Calculated properties

- monoclinic AlCaCl4F2In [C2, #5]: DFT-LDA volume 22.5 Å³/atom
- Sc2PdCu [P4/mmm]: hybrid DFT (HSE06) bulk modulus 101 GPa
- Ba2SrS3 [P-3m1]: DFT (r2SCAN) elastic constant C13 32.81 GPa, elastic constant C33 76.69 GPa, elastic constant C44 36.06 GPa, Poisson's ratio (Hill average) 0.249, longitudinal speed of sound in a polycrystal 4.562 km/s, transverse speed of sound in a polycrystal 2.637 km/s
- monoclinic CaGe4O9 [C2, #5]: DFT (r2SCAN) energy of formation -2.06 eV/atom
- hexagonal NbNiSi [P63mc, #186]: AM05 (remark: doubtful: it includes the strain energy of another functional's geometry) energy of formation -0.66 eV/atom
- tetragonal BiO8ScV2 [I-4m2, #119]: DFT (PBEsol) longitudinal speed of sound in a polycrystal 6.142 km/s, transverse speed of sound in a polycrystal 2.937 km/s, elastic Debye temperature 418.8 K
- 3R-CuLaO2, -1.2% isotropic strain within the (0001) plane: PET-OMAD-S (machine-learned potential) energy relative to the unstrained cell 2.598 meV/atom, mean in-plane stress, positive in tension -1.619 GPa
- monoclinic Ag2Br6PbSn [Cm, #8], +2% isotropic strain within the (001) plane: DFT (r2SCAN) longest distance from Br to its first shell of neighbours 3.475 Å, strain normal to the (001) plane -2.100 %
- ZnO [P42/mnm]: MS-B86bl theoretical smallest direct gap 0.891 eV; vs measured: ZnO (hexagonal, P63mc): band gap = 3.3 eV
- monoclinic AgGaO8Te2 [C2/m, #12]: MACE-MPA-0 (machine-learned potential) lowest optical phonon at the zone centre (negative if imaginary) 39.11 cm⁻¹
- monoclinic CaMgSe2 [C2/m, #12]: DFT (PBEsol) transverse speed of sound in a polycrystal 1.927 km/s, elastic Debye temperature 214.4 K
- monoclinic CdPb2S2Se [Cm, #8], +1% isotropic strain within the (001) plane: DFT (r2SCAN) (remark: without LO-TO splitting) top optical phonon 257 cm-1
- cubic CoLa3Sn [Pm-3m, #221], +1.6% isotropic strain within the (111) plane: HISS+SOC theoretical band gap 0.00 eV
- Sc2In2S [R-3m], -1% uniaxial strain along [11-20]: DFT (r2SCAN) (remark: without LO-TO splitting) top optical phonon 362 cm-1
- trigonal AlAs3Ga3P [P3m1, #156], -2% isotropic strain within the (0001) plane: DFT (PBEsol) lowest optical phonon at the zone centre (negative if imaginary) 48.02 cm⁻¹
- orthorhombic Ba6GeO2Si [Imm2, #44], pressure: 2 GPa: r2SCAN+SOC volume 29.6 Å³/atom
- hexagonal KLaO2 [P63/mmc, #194]: hybrid DFT (HSE06) elastic constant C33 103.7 GPa, elastic constant C44 16.17 GPa, Poisson's ratio (Hill average) 0.295, longitudinal speed of sound in a polycrystal 4.944 km/s, transverse speed of sound in a polycrystal 2.666 km/s, elastic Debye temperature 334.0 K
- monoclinic H2Se2Sr [C2/m, #12]: r2SCAN+D3(BJ) density 3.364 g/cm³, mean distance to the nearest neighbour 1.793 Å, mean distance from Se to its nearest neighbour 1.461 Å
- tetragonal Br2CaClSbSr2 [P4/mmm, #123]: DFT (PBEsol) (remark: doubtful: the cell and its end members may not have kept one structure) energy of mixing from Sr2CaSbBr3 and Sr2CaSbCl3 in the P4/mmm structure 1.454 meV/atom
- monoclinic ordered CdS0.25Se0.75 [Pm, #6]: hybrid DFT (HSE06) lowest optical phonon at the zone centre (negative if imaginary) 37.45 cm⁻¹
- tetragonal AlNbO6Pb2 [I4/m, #87]: Hartree-Fock shear modulus (Hill average) 101.7 GPa, Young's modulus (Hill average) 260.2 GPa, Poisson's ratio (Hill average) 0.279, longitudinal speed of sound in a polycrystal 6.217 km/s, transverse speed of sound in a polycrystal 3.439 km/s
- MgGa2GeN4 [Pmm2]: DFT-LDA energy of formation -0.73 eV/atom
- Sn2Si2CGe3 [Amm2], -4.5% uniaxial strain along [001], other dimensions held: DFT (r2SCAN) lowest optical phonon at the zone centre (negative if imaginary) 48.01 cm⁻¹
- tetragonal CCaNi [P42/mmc, #131]: SevenNet-0 (machine-learned potential) shear modulus (Hill average) 60.73 GPa, Young's modulus (Hill average) 156.2 GPa, elastic constant C11 399.6 GPa, elastic constant C12 -6.34 GPa, elastic constant C13 48.88 GPa, elastic constant C33 169.8 GPa
- orthorhombic ordered W0.5Mo0.5Pt [Pmmm, #47]: optPBE-vdW transverse speed of sound in a polycrystal 2.799 km/s, elastic Debye temperature 371.3 K
- tetragonal Br2CaClPb2Sb [P4/mmm, #123]: MS1 volume 34.3 Å³/atom
- Cd4Be2STe5 [P3m1]: r2SCAN+D3(BJ) mean electron mass 0.17 m_e
- tetragonal AlCuMg2Se4 [I-42m, #121]: GW (G0W0 from HSE06) theoretical band gap 2.98 eV
- hexagonal In3Ir2Mg3Rh [P-62m, #189]: hybrid DFT (HSE06) energy of formation -0.38 eV/atom
- trigonal In3Pd2 [P-3m1, #164], +2% strain along [11-20], no Poisson relaxation: DFT (PBEsol) lowest optical phonon at the zone centre (negative if imaginary) 87.64 cm⁻¹
- cubic Fe3Ge [Fm-3m, #225]: DFT (PBEsol) volume 11.2 Å³/atom; vs measured: Fe3Ge (P63/mmc): volume = 12.21 Å³/atom (diffraction)
- rhombohedral Hg2Se4TeZn3 [R3m, #160], +0.5% isotropic strain within the (0001) plane: DFT (PBEsol) lowest optical phonon at the zone centre (negative if imaginary) 19.34 cm⁻¹